DFT results

At the PBEsol level, TaMnB4 in P63mc (alternating spin-up and spin-down (0001) planes) shows an average volume per atom of 8.7 Å3/atom.
At the PBE+D3 level, InGaAsSb in P3m1 shows an average volume per atom of 29.0 Å3/atom.
As measured, ZrO2 (P42/nmc) has a volume of 11.16 Å³/atom (diffraction). At the vdW-DF-cx level, ZrO2 in P42/nmc shows an average volume per atom of 11.2 Å3/atom.
In the lab, ZnS (F-43m) shows a volume of 19.78 Å³/atom (diffraction). According to PBE, zinc-blende ZnS in F-43m has an average volume per atom of 20.2 Å3/atom.
According to PBE+D3(BJ), BiSb3Te6 in Cm (-2% biaxial strain parallel to (001)) has an average volume per atom of 30.9 Å3/atom.
At the WC level, CdSnSeTe in R3m shows an average volume per atom of 27.2 Å3/atom.
At the MACE-MPA-0 (machine-learned potential) level, cubic perovskite CsMgF3 (under uniaxial strain of -1.5% in the [111] direction) shows an average volume per atom of 15.1 Å3/atom.
According to PBEsol, LuScMn2O6 in P-3m1 has an average volume per atom of 11.3 Å3/atom.
Experiment gives CdAl2S4 (I-4) at ambient pressure a volume of 22.82 Å³/atom (diffraction). According to PBEsol, defect chalcopyrite CdAl2S4 in I-4 (at 2 GPa) has an average volume per atom of 21.1 Å3/atom.
In the lab, Mg2Pb (Fm-3m) shows a volume of 26.62 Å³/atom (diffraction). According to PET-OMAD-S (machine-learned potential), Mg2Pb in Fm-3m has an average volume per atom of 26.5 Å3/atom.
Experiment gives Pb2BiVO6 (Pc) at ambient pressure a volume of 16.36 Å³/atom (diffraction). At the PBEsol level, Pb2BiVO6 in P4/mmm (at 6 GPa) (remark: not the ground state) shows an average volume per atom of 13.4 Å3/atom.
At the PET-MAD-S 1.6 (machine-learned potential) level, Cs2PNO6 in Pm (+2% biaxial strain in the (100) plane) (remark: doubtful: it relaxed to a cell whose proportions differ from the given one's by over 8%) shows an average volume per atom of 21.8 Å3/atom.
According to PBEsol, Na2H2OTe in Pm (under uniaxial strain of -3% in the [010] direction) has an average volume per atom of 17.4 Å3/atom.
According to MACE-MPA-0 (machine-learned potential), HfSnSi2O8 in Immm has an average volume per atom of 10.2 Å3/atom.
According to LDA, wurtzite GaSb has an average volume per atom of 28.0 Å3/atom.
According to PBEsol, Ag5As in R32 (+0.8% biaxial strain parallel to (0001)) has an average volume per atom of 17.1 Å3/atom.
As measured, unstrained Ag2O (Pn-3m) has a volume of 17.98 Å³/atom (diffraction). At the r2SCAN level, anti-CdI2-type Ag2O (+1.5% biaxial strain parallel to (0001)) shows an average volume per atom of 14.4 Å3/atom.
Experiment gives NaS (R-3m) a volume of 26.23 Å³/atom (diffraction). According to PBE, NaS in F-43m has an average volume per atom of 31.9 Å3/atom.
According to LDA, LiCuInS3 in Imm2 (at p = 6 GPa) has an average volume per atom of 16.5 Å3/atom.
At the r2SCAN+rVV10 level, W2O3S3 in Cmm2 shows an average volume per atom of 21.7 Å3/atom.
According to PBEsol, FeCuBC in Amm2 (remark: not the ground state) has an average volume per atom of 8.0 Å3/atom.
At the GFN1-xTB (tight binding) level, Al3PAs2 in Imm2 (at p = 6 GPa) shows an average volume per atom of 20.0 Å3/atom.
According to LDA, ScBiAl2O6 in I-42m (at 7.5 GPa) has an average volume per atom of 9.5 Å3/atom.
Measurements on unstrained WN (P-6m2) find a volume of 10.23 Å³/atom (diffraction). According to PET-OMAD-S (machine-learned potential), WN in P63mc (+1.5% biaxial strain parallel to (0001)) has an average volume per atom of 11.7 Å3/atom.